DFT results

crystal, space group, system, theory, remark, result, lab value
Na2LiInBr2Cl4, P1, "+1.6% uniaxial strain along [100], other dimensions held", DFT-PBEsol, -, static dielectric constant 7, -
InLiSe2, P-4m2, -, PET-MAD-S 1.6 (machine-learned potential), without LO-TO splitting, highest zone-center phonon 344 cm⁻¹, -
Ga5N2Sb3, Imm2, -, DFT-PBEsol, -, formation energy -0.1 eV per atom, -
O8PbSi2Sn, C2/m, -, DFT-PBEsol, -, transverse speed of sound in a polycrystal 3.966 km/s; elastic Debye temperature 604.3 K, -
Al2N5Sc2Y, R3m, +3% equibiaxial strain in (0001), SOGGA, -, volume 11 Å³ per atom, -
HfO4Pb, I4_1/a, -, SOGGA, doubtful: it includes the strain energy of another functional's geometry, formation energy -2.2 eV per atom, -
Pd3AgAuSn, Pm, -, MACE-MPA-0 (machine-learned potential), -, volume 17 Å³ per atom, -
Pb7SSe5Te, R3m, -, DFT-r2SCAN, -, formation energy -0.7 eV per atom, -
Rh9Ta2Zr, P-3m1, -1% uniaxial deformation along [11-20], DFT-PBEsol, without LO-TO splitting, highest zone-center phonon 259 cm⁻¹, -
M'-YTaO4, P2/c, -0.5% biaxial strain in the (010) plane, DD-PBE0, -, calculated smallest direct gap 6.693 eV, unstrained YTaO4 (C2/c): band gap = 5.0 eV (transmittance)
Hf2TiSe4S2, P-1, -, optB86b-vdW, doubtful: it includes the strain energy of another functional's geometry, formation energy -1.4 eV per atom, -
Ga2O11Si4, P-1, -, r²SCAN+D3(BJ), -, volume 13 Å³ per atom, -
AsAu2O8PSr2, Amm2, -, DFT-HSE06, -, transverse speed of sound in a polycrystal 2.204 km/s; elastic Debye temperature 299.9 K, -
C4CdN4PbS4, C2, -, SevenNet-l3i5 (machine-learned potential), -, shear modulus (Hill average) 2.76 GPa; Young's modulus (Hill average) 7.12 GPa; Poisson's ratio (Hill average) 0.290; longitudinal speed of sound in a polycrystal 1.802 km/s; transverse speed of sound in a polycrystal 0.981 km/s; elastic Debye temperature 114.8 K, -
MgO5Ti2, Cmcm, -, DFT-PBEsol, without LO-TO splitting, highest zone-center phonon 974 cm⁻¹, "highest zone-centre phonon = 784 cm⁻¹ (at room temperature, by Raman spectroscopy, on a powder)"
Au2Cu3In, P-6m2, -, DFT-PBEsol, -, lowest optical phonon at the zone centre (negative if imaginary) 31.36 cm⁻¹, -
MnPt8, I4/mmm, -, DFT-r2SCAN, -, lattice constant a 8.334 Å; lattice constant c 3.923 Å; density 19.70 g/cm³; mean distance to the nearest neighbour 2.738 Å; shortest distance from Pt to its first shell of neighbours 2.724 Å; longest distance from Pt to its first shell of neighbours 2.837 Å, -
chalcopyrite CuGaSe2, I-42d, -, DFT (LDA), -, volume 21 Å³ per atom, "volume = 21.76 Å³/atom (293 K, diffraction)"
Ca2Rh2Zn, Immm, -, DFT-r2SCAN, -, lattice constant a 4.080 Å; lattice constant b 5.673 Å; lattice constant c 8.658 Å; density 5.823 g/cm³; mean distance to the nearest neighbour 2.710 Å, -
RuTi2, P-3m1, -, DFT-PBEsol, -, density of states within about 0.2 eV of the Fermi level 1.032 states/eV per atom; spin polarisation near the Fermi level -2.96 %; largest spin moment on one atom 0.749 μB; Drude plasma energy (mean over directions) 3.889 eV; Drude plasma energy (in the basal plane) 4.030 eV; Drude plasma energy (along c) 3.590 eV, -
Hf2S4Se2Sn, P-3m1, "[0001], [1-100] shear strain component = +3.6%", r²SCAN+D3(BJ)-ATM, -, energy relative to the unstrained cell 0.637 meV/atom; shear stress 0.222 GPa, -
C3Ge4Si3Sn2, Cm, -, DFT-r2SCAN, -, density of states within about 0.4 eV of the Fermi level 0.146 states/eV per atom; highest zone-centre vibration of the computed cell 614.0 cm⁻¹; energy of mixing from Ge2SiC and Sn2SiC in the P3m1 structure 12.11 meV/atom, -
Cd6PdPtSr2, Amm2, -, DFT-PBEsol, -, volume 24 Å³ per atom, -
AuBa2IO2, R-3m, -, DFT-PBEsol, doubtful, hole mass (harmonic mean over directions) 3.962 m_e, -
MoRuSi, I4mm, -, optB88-vdW, -, density of states within about 0.2 eV of the Fermi level 0.622 states/eV per atom; mean Fermi velocity 3.663 10⁵ m/s, -
Ga2P2Sr, P6_3/mmc, -, DFT-r2SCAN, -, electron effective mass 0.33 electron masses, -
BeTe2Zn, R3m, +2.4% equibiaxial strain in (0001), mBEEF, -, volume 27 Å³ per atom, -
Ta3TiW4, P4/mmm, -, optB88-vdW, -, density of states within about 0.2 eV of the Fermi level 0.978 states/eV per atom, -
GeSi, C2/m, -, DFT-r2SCAN, without LO-TO splitting, highest zone-center phonon 489 cm⁻¹, "Si0.5Ge0.5 (diamond-type random alloy, Fd-3m): highest zone-centre phonon = 490 cm⁻¹ (film, 300 K, Raman scattering)"
Ba2MnZn2As2O2, I4/mmm, -0.5% biaxial strain in the (001) plane, DFT-HSE06, -, volume 19 Å³ per atom, -
I6In2RbSc, R3, -, DFT-r2SCAN, doubtful, electron effective mass 3.56 electron masses, -
Ge5Si4Sn, Imm2, -, DFT-r2SCAN, -, lattice constant a 3.995 Å; lattice constant b 20.00 Å; lattice constant c 5.658 Å; density 4.365 g/cm³; mean distance to the nearest neighbour 2.418 Å; mean distance from Ge to its 4 nearest neighbours 2.451 Å, -